According to HSE, Ti3GeC2 (P63/mmc) (remark: without LO-TO splitting) has an ω_max(Γ) of 700 cm-1. In the lab, it shows a highest zone-centre phonon of 664 cm⁻¹ (highest Raman-active mode, A1g, Raman spectroscopy).
At the HSE level, As2O5 (P212121) shows a formation energy per atom of -1.12 eV per atom. Measurements on it find a formation enthalpy of -924.9 kJ/mol (orthorhombic, 298.15 K).
At the r2SCANh level, orthorhombic SrH2 shows a theoretical Eg of 4.27 eV.
At the PBE0 level, orthorhombic Sr2SnS3F2 (Pnma) shows a theoretical direct band gap of 3.99 eV.
At the vdW-DF3-opt2 level, cubic LiCu3TiS4 (P-43m) shows a formation energy per atom of -0.89 eV per atom.
According to r2SCAN+rVV10, with HSE06's ε∞, copper metaborate CuB2O4 has a static εr of 5.8. Experiment gives CuB2O4 (I-42d) a static permittivity of 5.3 (tetragonal, ceramic, 293 K, terahertz time domain spectroscopy).
According to rVV10, tetragonal LaC2 (I4/mmm) has an a of 3.975 Å and a cell length c of 6.610 Å. In experiments on it, a = 3.94, c = 6.572 Å (body-centred tetragonal).
At the BLYP level, AuCu3-type YbIn3 shows an a of 4.817 Å. When it is measured, a = 4.611 Å (diffraction).
According to r2SCAN+D3, cubic Tl3VS4 (I-43m) has an a of 7.515 Å. As measured, it has a = 7.497 Å (cubic).
According to RPBE, α-Rh2O3 has an a of 5.214 Å and a cell length c of 14.162 Å. Experiment gives it a = 5.127 Å (I, corundum, 298 K).
At the revPBE+D3 level, Ni2SiO4 spinel (remark: D3 may have made this false) shows an atomic volume of 9.4 Å^3/atom. Experimentally, it has a volume of 9.30 Å³/atom (296 K, diffraction).
According to revPBE+D3, monoclinic Tl2Te3 (Cc) (remark: D3 may have made this false) has a theoretical Eg of 0.00 eV. In the lab, Tl2Te3 (C2/c) shows a band gap of 0.68 eV.
At the PBEsol with its own U and V level, inverse spinel MgFe2O4 (Imma) (using the r2SCAN+U-optimized structure) shows a local spin moment on Fe of 3.88 μ_B. In the lab, MgFe2O4 (spinel, Fd-3m) shows an ordered moment of 2.48 μB (for Fe, Fe3+ on octahedral B site, 14 mol% Mg on A sites, neutron diffraction).
According to GGA-PBEsol, gamma-CuI (F-43m) has a rigidity modulus μ of the isotropic aggregate of 16.7 GPa, an effective isotropic Young modulus Y of 45.1 GPa, a Poisson coefficient ν in the isotropic approximation of 0.348, an elastic constant C11 of 62.3 GPa, an elastic constant C12 of 42.8 GPa and an elastic constant C13 of 42.8 GPa. In experiments on it, the C11 is 45.1 GPa (sphalerite) and the C12 is 30.7 GPa (sphalerite).
At the B3LYP level, α-KNO3 (Pnma) shows a static εr of 4.7. Measurements on it find a static permittivity of 5 (293 K).
At the GGA-PBEsol level, cubic LiH (Fm-3m) shows an atomic volume of 7.9 Å^3/atom. Experimentally, it has a volume of 8.16 Å³/atom (diffraction).
According to RPBE, rocksalt ZrN has a formation energy per atom of -1.55 eV per atom. In the lab, it shows a formation enthalpy of -87 kcal/mol (298 K).
According to revTPSS, CrVO4-type InVO4 has a K0 of 78 GPa. When InVO4 (Cmcm) is measured, the bulk modulus is 69 GPa (powder, synchrotron X-ray diffraction in a diamond-anvil cell).
According to HSEsol, cubic NbRh3 (Pm-3m) has a K0 of 309 GPa.
At the r2SCAN0 level, YRh2 (Fd-3m) shows an atomic volume of 17.2 Å^3/atom. Experiment gives it a volume of 17.56 Å³/atom (diffraction).
At the vdW-DF-cx level, A15 V3Sn (Pm-3n) shows a local spin moment on V of 0.00 μ_B.
According to BLYP, beta-MnS (F-43m) has an a of 5.582 Å. Measurements on it find a = 5.611 Å (zincblende).
At the r2SCAN+rVV10 level, cubic CaB6 (Pm-3m) shows a rigidity modulus μ of the isotropic aggregate of 92.5 GPa, an effective isotropic Young modulus Y of 232 GPa, a Poisson coefficient ν in the isotropic approximation of 0.254, an elastic constant C11 of 458 GPa, an elastic constant C12 of 6.5 GPa and an elastic constant C13 of 6.5 GPa. As measured, CaB6 (Pm-3m) has a Young's modulus of 451 GPa (298 K).
According to GGA-PBEsol, fluorite-type YH2 has a formation energy per atom of -0.79 eV per atom. Experiment gives it a formation enthalpy of -0.7587 eV/atom (quoted from Khatamian and Manchester's Y-H assessment).